AcPr2Tl3S6 (C2/m) / r2SCAN+rVV10 / effective mass of holes along c*: 0.26 m0 / a-axis hole effective mass: 0.51 m0 / hole effective mass along [010]: 0.51 m0
KCsB2Br8 (P-3) / r2SCAN+rVV10 / m* of holes parallel to the (001) plane: 6.1 m0 / mh* along c: 14 m0
Zn2Al2S5 (P21) / r2SCAN meta-GGA / hole effective mass at 2° from the normal to the bc plane: 0.91 m0 / hole effective mass along [010]: 3.1 m0 / mh at 2° to [001]: 4.8 m0
Sr2SeS (P4/nmm) / r2SCAN+rVV10 / m* of holes parallel to the (001) plane: 0.60 m0 / mh* along c: 3.0 m0
V2OF5 (C2) / r2SCAN+U / hole effective mass at 9° from [101]: 8.1 m0 / hole effective mass along [010]: 8.7 m0 / hole effective mass at 6° from [10−1]: 34 m0
WVMg2O6 (P1) / r2SCAN+U / hole effective mass at 20° from the c* axis: 1.5 m0 / hole effective mass at 22° from [1−11]: 4.4 m0 / hole effective mass at 11° from the b axis: 5.9 m0
CrSrO3 (P21/m) / r2SCAN+U / hole effective mass along [010]: 2.5 m0 / effective mass of holes in the [101] direction: 2.5 m0
AgLi2AsO4 (I-42m) / r2SCAN meta-GGA / m* of holes parallel to the (001) plane: 1.5 m0 / mh* along c: 7.6 m0
PCl5 (C2/m) / r2SCAN+rVV10 / hole effective mass along [010]: 6.3 m0 / hole effective mass at 2° from [10−1]: 13 m0 / hole effective mass at 23° from the c* axis: 30 m0
NiSi(BO3)2 (R-3) / r2SCAN+U / m* of holes parallel to the (001) plane: 1.9 m0 / mh* along c: 4.0 m0
CuAu-ordered AlGaN2 (P-4m2) / r2SCAN meta-GGA / m* of holes parallel to the (001) plane: 0.97 m0 / mh* along c: 1.4 m0
Cr2CaO4 (Cmcm) / r2SCAN+U / a-axis hole effective mass: 4.8 m0 / mh* along c: 7.2 m0 / hole effective mass along [010]: 8.1 m0
VCuTl2Cl6 (P-3m1) / r2SCAN+U+rVV10 / m* of holes parallel to the (001) plane: 10 m0 / mh* along c: 16 m0
CsSbSiS4 (P21/m) / r2SCAN+rVV10 / hole effective mass along [010]: 1.7 m0 / hole effective mass at 20° from the normal to the bc plane: 2.1 m0 / hole effective mass at 7° from [10−1]: 3.2 m0
C7H12Ag3N3O6S (P-1) / r2SCAN+rVV10 / hole effective mass along [010]: 1.1 m0 / mh* (9° from a): 7.9 m0
RbMgVI6 (C2) / r2SCAN+U+rVV10 / hole effective mass at 4° from the normal to the bc plane: 1.1 m0 / hole effective mass along [010]: 5.2 m0 / mh at 4° to [001]: 9.3 m0
C16H10FNOS (P-1) / r2SCAN+rVV10 / hole effective mass at 6° from the b axis: 2.4 m0 / hole effective mass at 8° from the c* axis: 10 m0 / hole effective mass at 8° from the normal to the bc plane: 17 m0
FeYbTeO6 (P-31c) / r2SCAN+U / m* of holes parallel to the (001) plane: 2.5 m0 / mh* along c: 4.0 m0
Ba3InCmS6 (R-3c) / r2SCAN+rVV10 / m* of holes parallel to the (001) plane: 3.1 m0 / mh* along c: 1.9 m0
Sc3DyLi4Se8 (R-3m) / r2SCAN meta-GGA / m* of holes parallel to the (001) plane: 0.56 m0 / mh* along c: 1.2 m0
Mg3Sb2 (Fdd2) / r2SCAN+rVV10 / hole effective mass along [010]: 0.53 m0 / a-axis hole effective mass: 0.56 m0 / mh* along c: 2.2 m0; vs experimental value: Mg3Sb2 (P-3m1): hole mass 0.9 m_e (single crystal, in the basal plane, 20 K, ARPES band curvature along Gamma-K), hole mass 0.16 m_e (single crystal, along c, 20 K, ARPES band curvature along Gamma-A)
In2Fr2As2O (C2/m) / r2SCAN+rVV10 / hole effective mass along [010]: 1.2 m0 / hole effective mass at 24° from [101]: 1.7 m0 / hole effective mass at 3° from [10−1]: 6.1 m0
K6Na2MnW6O24·12H2O (R-3m) / r2SCAN+U / m* of holes parallel to the (001) plane: 15 m0 / mh* along c: 10 m0
USc2Ra3O9 (P-3m1) / r2SCAN meta-GGA / m* of holes parallel to the (001) plane: 1.5 m0 / mh* along c: 2.3 m0
C3H9ClN2O2 (P21) / r2SCAN+rVV10 / hole effective mass at 20° from [10−1]: 13 m0 / hole effective mass along [010]: 16 m0 / hole effective mass at 18° from [101]: 24 m0
AuFrS (Cmcm) / r2SCAN+rVV10 / mh* along c: 0.64 m0 / a-axis hole effective mass: 0.96 m0 / hole effective mass along [010]: 5.9 m0
BeBiCsS3 (P21/m) / r2SCAN+rVV10 / hole effective mass along [010]: 0.84 m0 / hole effective mass at 18° from the c* axis: 1.4 m0 / mh* (18° from a): 5.0 m0
Ba4SiI4 (C2/m) / r2SCAN+rVV10 / hole effective mass along [010]: 0.72 m0
VAlAsO6 (P42nm) / r2SCAN+U / m* of holes parallel to the (001) plane: 12 m0 / mh* along c: 10 m0
Cr2NaRb3Br9 (P-3m1) / r2SCAN+U+rVV10 / m* of holes parallel to the (001) plane: 1.9 m0 / mh* along c: 2.8 m0
SnK3Ge2Br9 (P-3m1) / r2SCAN+rVV10 / m* of holes parallel to the (001) plane: 0.052 m0 / mh* along c: 0.051 m0
C12H18N2S4 (P21/c) / r2SCAN+rVV10 / mh* (13° from a): 3.3 m0 / hole effective mass along [010]: 4.1 m0 / hole effective mass at 13° from the c* axis: 5.0 m0